First-principles data

With r²SCAN, we obtain for CuRb₂Cl₄ (space group Cmce, orthorhombic) a heat of formation of -1.64 eV/atom.
With DD-r2SCANH with spin-orbit coupling, we obtain for CdSiP₂ chalcopyrite (geometry optimized with r2SCAN) a theoretical Eg^dir of 2.09 eV. Experiment gives it a smallest direct gap of 2.75 eV (chalcopyrite, 300 K, electroreflectance).
With PBE0, we obtain for ZnMoO4 (space group P-1) an electronic part of the relative permittivity (εel) of 3.25.
With HSEsol, we obtain for perovskite FeDyO₃ a heat of formation of -2.86 eV/atom. Measurements on it find a formation enthalpy of -2.858 eV/atom (compiled experimental thermochemistry).
Calculations on CaB₆ (space group Pm3̄m, cubic) with BLYP yield a K0 of 144 GPa. As measured, it has a bulk modulus of 170 GPa (powder, synchrotron XRD in a diamond anvil cell at room temperature).
With AM05, we obtain for tetragonal Na₃PS₄ (space group P4̄2₁c, tetragonal) a volume of 21.7 Å^3/atom. In experiments on it, the volume is 21.44 Å³/atom (300 K, diffraction).
With revTPSS, we obtain for chalcopyrite CuInS2 (space group I-42d) a heat of formation of -0.40 eV/atom. In experiments on it, the formation enthalpy is -0.5744 eV/atom.
With r2SCAN+rVV10, we obtain for Ru₃Ba₄O₁₀ (space group Cmce, orthorhombic) an a-axis lattice constant of 5.752 angstrom, a b of 13.224 angstrom and a c of 13.025 angstrom. In experiments on it, a = 5.774 Å (single crystal, 300 K, single-crystal X-ray diffraction, on the paper's own axes).